DFT results

formula  space group  system  theory  remark  result  measured
SiGe5P8  Pm  -  GGA-PBE  -  P-site bond length averaged over the 3 nearest neighbours 2.355 Å  -
TiSb  P6_3/mmc  input structure: wurtzite (B4)  GGA-PBE  -  calculated energy gap 0.00 eV  -
TiTa2NbO8  Cmm2  -  PET-OMat-S (machine-learned potential)  -  volume 11.8 Å³/atom  -
hcp Ni  P63/mmc  -  rSCAN  -  electronic density of states near the Fermi level (within about 0.2 eV) 1.637 states/eV per atom; DOS spin polarization near EF -82.60 %; maximum local spin moment 0.718 μ_B; total energy with respect to the face-centered cubic phase 44.60 meV atom⁻¹  Ni (Fm-3m): ordered moment = 0.6 μB (for Ni, reduced to saturation at 0 K)
KMgBi  P4/nmm  -  DFT-LDA  -  lowest Γ-point phonon frequency excluding acoustic modes (imaginary reported as negative) 55.80 cm⁻¹  -
Co2AgTi  P-6m2  -  GGA-PBE  -  mass density 8.106 g/cm^3; mean nearest-neighbor separation 2.545 Å; a-axis length 2.792 Å; lattice constant c 8.303 Å; Ti-site bond length averaged over the 12 nearest neighbours 2.627 Å  -
Al6PAs3Sb2  P3m1  at 2 GPa  optB88-vdW  -  direction-averaged hole mass mh (harmonic mean) 0.283 m₀  -
Ti4ZnSiC2  P-6m2  -  vdW-DF2  -  electronic density of states near the Fermi level (within about 0.2 eV) 0.539 states/eV per atom  -
Ti2NbN3  Immm  -  GGA-PBEsol  -  electronic density of states near the Fermi level (within about 0.2 eV) 0.405 states/eV per atom  -
rock salt BaTe  -  -  r2SCAN meta-GGA  -  ν_VRH 0.253; vL (polycrystal) 3.316 km s⁻¹; vt (polycrystal) 1.908 km s⁻¹; Debye temperature ΘD from the average sound velocity 178.3 K  -
SnSiO4  P21/c  -  SevenNet-l3i5 (machine-learned potential)  -  formation energy -2.02 eV per atom  -
Fe4CoNi  Pm  -  GGA-PBEsol  -  formation energy 0.03 eV per atom  -
Ag3Cu3Sn2  Pmm2  +1.5% biaxial (001) strain at constant perpendicular cell length  GGA-PBEsol  -  electronic density of states near the Fermi level (within about 0.2 eV) 0.265 states/eV per atom; total energy per atom referenced to zero strain 4.857 meV atom⁻¹; mean biaxial stress (tension positive) 3.301 GPa  -
KLaSn2O6  P4/mmm  -  GGA-PBEsol  doubtful  direction-averaged hole mass mh (harmonic mean) 2.031 m₀  -
OsIrGe  P4/nmm  -  GGA-PBEsol  -  volume 15.2 Å³/atom  -
ordered SnSe1.25S0.75  Cm  biaxially strained by +2% in the (010) plane  HSE06@PBE  -  calculated minimum direct band gap 0.990 eV  -
ordered Sc0.5Al0.5N  R-3m  -  DFT-LDA  -  lowest Γ-point phonon frequency excluding acoustic modes (imaginary reported as negative) 223.9 cm⁻¹; relative permittivity εr (electronic contribution, averaged over directions) 8.110  -
Sb  Fm-3m  -  r2SCAN+rVV10  -  volume 26.8 Å³/atom  volume = 24.49 Å³/atom (diffraction)
VTaCSi  R3m  uniaxial strain ε = +1% along [0001]  LAK  -  electronic density of states near the Fermi level (within about 0.2 eV) 0.877 states/eV per atom; average vF 3.534 10⁵ m/s  -
Li13Al5  P-3m1  -  r2SCAN meta-GGA  -  mass density 1.231 g/cm^3; mean nearest-neighbor separation 2.711 Å; a-axis length 4.588 Å; lattice constant c 16.66 Å; average distance from the Al site to its first coordination shell 2.948 Å  -
Co6PtNi  P-6m2  +1% uniaxial strain along [11-20]  BLYP  -  magnetization M 1.35 μB/atom  -
Y3AlIn2N6  P31m  -  GGA-PBE  -  electron effective mass 0.17 m₀  -
NaYF4  R-3m  -  DFT-LDA  -  stiffness matrix element C33 77.42 GPa; stiffness matrix element C44 32.36 GPa; ν_VRH 0.259; vL (polycrystal) 5.354 km s⁻¹; vt (polycrystal) 3.055 km s⁻¹; Debye temperature ΘD from the average sound velocity 432.0 K  -
ordered Ga1.5Al0.5O3  Cm  -  HSE06@PBE  -  calculated minimum direct band gap 4.512 eV  Ga1.5Al0.5O3 (alloy, monoclinic beta, C2/m): band gap = 5.15 eV (film, XPS energy loss onset)
1T-PtSe2  P-3m1  at 1 GPa  PBE+D3(BJ)  -  a-axis length 3.765 Å; lattice constant c 4.758 Å; mass density 10.04 g/cm^3; mean nearest-neighbor separation 2.522 Å; shortest bond length from Se to its first coordination sphere 2.522 Å; distance from Se to its farthest first-shell neighbor 2.522 Å  PtSe2 (P-3m1) at ambient pressure: density = 9.53 g/cm³; PtSe2 (trigonal, C6, P-3m1) at ambient pressure: a = 3.724, c = 5.062 Å
ordered In0.5Ga0.5Sb  P3m1  strained +1.8% in shear between [1-100] and [0001]  GGA-PBEsol  -  total energy per atom referenced to zero strain 0.606 meV atom⁻¹; shear stress σs 0.343 GPa  -
Cs2HfF6  Fm-3m  P = 5 GPa  HSE06@PBE  -  calculated energy gap 10.21 eV  -
paraelectric LiNbO3  -  P = 6 GPa  HSE03  -  calculated energy gap 3.60 eV  LiNbO3 (R3c) at ambient pressure: optical gap = 3.85 eV (optical absorption)
Cd3Hg3SSe5  P3m1  -  HSEsol  -  calculated energy gap 0.34 eV  -
InAlO3  R32  with the lattice vectors of GaAlO3  GGA-PBEsol  -  calculated energy gap 3.65 eV  -
Na2MnRhF7  Imma  -  PBE+U  -  volume 14.0 Å³/atom  -
In4PAs2Sb  P3m1  -  GGA-PBEsol  -  stiffness matrix element C44 20.21 GPa; ν_VRH 0.307; HV (empirical estimate) 3.555 GPa; vL (polycrystal) 3.940 km s⁻¹; vt (polycrystal) 2.079 km s⁻¹; Debye temperature ΘD from the average sound velocity 225.2 K  -